First-principles data

Crystal & Symmetry & Case & Functional & Remark & Result & experimental value \\
\hline
Sn incorporated into Al$_{48}$N$_{48}$ & - & - & HSE (32% exact exchange) & - & formation energy ΔE$_f$ from strain-free parent binaries 0 meV per cation & - \\
Au3TaTe4 & P-43m & - & HSE06 hybrid DFT & - & calculated E$_g$^dir 1.95 eV & - \\
Si: the Si(001) surface with 2 Br and 2 Si added, structure 284c95 & - & - & r2SCAN meta-GGA & - & energy relative to the initial configuration -2.18 eV & - \\
(10$\bar{1}$0) YInF$_6$ surface & P$\bar{6}$ & against: GaAs & band alignment (HSE06, as a correction to r2SCAN+rVV10) & - & HSE06 CBO vs. GaAs at the lowest-energy facet -0.07 eV; HSE06 hole injection barrier from GaAs at the lowest-energy surface 5.79 eV; HSE06 min(CBO, VBO) vs. GaAs -0.07 eV & - \\
(0 0 1) Ho$_2$NiCuSb$_2$ surface & P$\bar{4}$m2 & - & learned potential, on a structure that it relaxed and DFT didn't & - & C adsorption energy from a machine-learned potential (geometry optimized with that potential, not DFT) 3.26 eV; ML-potential ΔE$_{ads}$(CH$_3$) on the ML-relaxed, not DFT-relaxed, structure -0.44 eV; E$_{ads}$(C) − E$_{ads}$(CH$_3$) (ML potential energies and geometry, not DFT-relaxed) 3.70 eV & - \\
BeSO4 & I-4 & - & r2SCAN+rVV10 & - & hole self-trapping energy 1.09 eV; separation between the STH level and the top of the valence band 2.66 eV & - \\
InAs-based alloy (GaAs fraction: 47%, dopant: Zn, doping level: 10^17.98/cm³, growth temp.: 720 °C, anion share: 0.57) & - & - & HSE (33% exact exchange) with PBEsol spin-orbit shift & - & acceptor energy level 0.0198 eV & - \\
NdRh2P2(112) & P4/nmm, #129 & - & learned potential, on a structure that it relaxed and DFT didn't & - & H adsorption energy from a machine-learned potential (geometry optimized with that potential, not DFT) -0.40 eV; ML-potential ΔE$_{ads}$(CH$_3$) on the ML-relaxed, not DFT-relaxed, structure 0.40 eV; E$_{ads}$(H) − E$_{ads}$(CH$_3$) (ML potential energies and geometry, not DFT-relaxed) -0.79 eV & - \\
Tl$_2$BiCu$_3$Se$_4$ & P$\bar{1}$ & - & r2SCAN+rVV10 & - & ΔE$_f$ -0.3 eV atom⁻¹ & - \\
Sc4O4SeS & P63/mmc & - & r2SCAN+rVV10 & - & mean atomic volume 14 Å3/atom & - \\
Sr$_2$BiGaO$_6$ & P2$_1$/c & - & r2SCAN meta-GGA & - & magnetization M 0.0 μB per atom & - \\
Al$_2$TeO$_6$ & P$\bar{3}$1m & - & r2SCAN+rVV10 & - & calculated density 5.56 g cm⁻³; energy relative to competing phases 85 meV atom⁻¹; cohesive energy per atom 5.38 eV atom⁻¹ & - \\
LaOs$_4$B$_4$ & P4$_2$/n & - & r2SCAN meta-GGA & - & mean atomic volume 13 Å3/atom & - \\
⅔ I + ⅓ NC on the Si face of 3C-SiC(111) & - & - & VASP (PBE) & - & grafting energy 0.847 eV per site & - \\
CsNi$_2$S$_4$ & R$\bar{3}$m & - & DFT (PBE) & - & largest atomic magnetic moment 0.32 μ_B; magnetisation μ$_{0M}$ 0.00 T; unsigned degree of spin polarisation at E$_F$ 0.0 %; energy change from FM to the most stable non-FM ordering 0.0 meV per magnetic atom & - \\
SrCa2SnO & P4/mmm & - & r2SCAN meta-GGA & - & magnetization M 0.0 μB per atom & - \\
Sr$_3$SbBO$_3$ & P6$_3$/mmc & - & r2SCAN meta-GGA & - & effective mass of electrons 0.86 m_0 & - \\
ZrCd$_2$ & I4/mmm & - & r2SCAN meta-GGA & - & mean atomic volume 21 Å3/atom & - \\
ZrBr & R$\bar{3}$m & - & rev-vdW-DF2 & - & mean atomic volume 25 Å3/atom & volume 24.86 Å³/atom (diffraction) \\
WS$_2$:Nb (N_Nb = 10^20.7 cm⁻³, T$_{growth}$ = 1050 °C, anion share = 0.87) & - & - & VASP (PBEsol with hybrid band edges) & - & log10 of the p-type carrier density in 1/cm³ 20.70; supersaturation of the dopant 0.135 eV & - \\
TbTh$_2$Al$_6$ & P6/mmm & - & r2SCAN meta-GGA & - & mean atomic volume 22 Å3/atom & - \\
HfO2: monoclinic HfO2 with 2 N and 1 Si added, and 1 Hf and 1 O removed, structure b3cdc1 & - & - & r2SCAN meta-GGA & - & energy relative to the initial configuration -1.18 eV & - \\
GaAs, doped with 10^17.5 cm⁻³ Be, grown at 550 °C with anion share 0.5 & - & - & VASP (PBEsol with hybrid band edges) & in holes, at the solubility limit & doping limit in cm⁻³ (log10) 19.41 & - \\
Y$_3$Si$_5$-contacted silicon at a doping level of 3×10²⁰/cm³ & - & - & DFT (PBEsol) & - & interfacial separation energy 2.84 J m⁻²; depth of the electron chemical potential in the slab's own bands 0.00 eV & - \\
6R-TaSe2 & R3m & - & optB86b-vdW & - & mean atomic volume 22 Å3/atom & TaSe2 (P63/mmc): volume 21.58 Å³/atom (diffraction) \\
CeThN3H & P3m1 & (11-20) surface & r2SCAN+rVV10 & - & γ$_{surf}$ 1.3 J m⁻² & - \\
K$_3$BiO$_4$ & P2/c & - & r2SCAN+rVV10 & - & ΔE$_f$ -1.5 eV atom⁻¹ & - \\
AcPt$_2$Pb & Pmma & - & r2SCAN+rVV10 & metallic, and in good metals electrons carry most of the heat & mean sound velocity (Debye average) 1.64 km s⁻¹; maximum sound velocity over all directions 3.41 km s⁻¹; lowest elastic wave velocity along any direction 1.07 km s⁻¹; polycrystalline acoustic impedance 42.6 MRayl; amorphous limit of the lattice thermal conductivity at room temperature from the Cahill model 0.39 W/m-K & - \\
LuIr3B4 & P63/m & - & r2SCAN meta-GGA & - & mean atomic volume 11 Å3/atom & - \\
(0 4 1) LiSrPd$_4$ surface & Cmmm & - & DFT-LDA & - & γ$_{surf}$ 1.3 J m⁻² & - \\
ZnSe-based alloy (ZnS fraction: 7%, dopant: N, doping level: 10^16.35/cm³, growth temp.: 1000 °C, anion share: 0.18) & - & - & HSE (33% exact exchange) defect energies in mass action & - & log10 of the p-type carrier density in 1/cm³ 16.19 & - \\
Rh$_2$TiSn & Fm$\bar{3}$m & - & r2SCAN meta-GGA & the magnetic order is undecided & largest atomic magnetic moment 0.35 μ_B; magnetisation μ$_{0M}$ 0.18 T; unsigned degree of spin polarisation at E$_F$ 2 %; energy change from FM to the most stable non-FM ordering 3 meV per magnetic atom & - \\